GW (G0W0@PBE) predicts that cubic KO3Ta (-1.5% uniaxial deformation along [111]) has a calculated E_g^dir of 3.965 eV. Experimentally, unstrained KO3Ta (Pm-3m) has a smallest direct gap of 4.15 eV (295 K, spectroscopic ellipsometry).